- TiNiP (Pnma), (001) face, outermost layer Ni, subsurface P: DFT-r2SCAN surface relaxation Δz of the outer Ni atoms (relative to the slab center, outward positive) -0.20 Å
- Sr5In3 (I4/mcm), (001) face, outermost layer a half layer of In, subsurface 2 Sr: DFT-r2SCAN specific surface energy 0.5 J m-2
- cadmium sulphide (P63mc), (11-20) face, outermost layer CdS, subsurface CdS: r2SCAN+rVV10 tensile surface stress τ averaged over in-plane directions 0.2 N/m
- orthorhombic barium orthosilicate (Pnma), Al at the Si position (AlSi), at the chemical potential limit most favorable to the defect: r2SCAN with HSE06 band edges (remark: further charges may be stable) formation energy (charge 0, Fermi level at VBM) 1.23 eV, formation energy (charge -1, Fermi level at VBM) 2.34 eV
- Ba4TiN4 (P-1), interstitial H atom (H_i), in equilibrium with the host's decomposition products: r2SCAN with HSE06 band edges defect formation energy E^f for a mid-gap Fermi level 0.28 eV
- γ-indium monoselenide (R3m): r2SCAN+rVV10 distance between the nearest indium and selenium atoms 2.64 Å
- Pt3CuAg2 (P-3m1), (10-11) face, outermost layer a half layer of Pt, subsurface Ag, Pt and Cu: DFT-r2SCAN surface relaxation Δz of the outer Pt atoms (relative to the slab center, outward positive) -0.23 Å
- Cs4TlSbCl12 (I41/amd), (101) surface, ending in Cl (out of SbCl3) over half a plane of Cl, 2 Cs, TlCl3 (out of TlCl4) and Cs2Cl2, from the bulk band edges: DFT-HSE06 EA 5.4 eV
- Cs2PdI2Br4 (I4/mmm), (101) face, outermost layer I, subsurface I, from the bulk band edges: DFT-HSE06 E_vac − E_VBM 6.4 eV
- STO (Imma), (101) face, outermost layer Sr2O2, subsurface O, from the bulk band edges: DFT-r2SCAN EA 1.5 eV; vs experimental value: SrTiO3 (perovskite, Pm-3m): electron affinity 4.1 eV (single crystal)
- A-lanthana, Al–vacancy defect pair (AlLa–VO): DFT-HSE06 μ_spin(q = +2) 0 μB, μ_spin(q = +1) 1 μB, μ_spin(q = 0) 0 μB, μ_spin(q = -1) 1 μB
- beryllium telluride (R-3m): r2SCAN+rVV10 ionisation energy of the monolayer 5.01 eV, electron affinity of an isolated layer 2.64 eV, geometric thickness of one layer (without vdW radii) 3.41 Å, relaxation strain of the exfoliated layer 0.0 %, interlayer spacing in the crystal 6.96 Å, nearest atom-pair distance across the interlayer gap 4.21 Å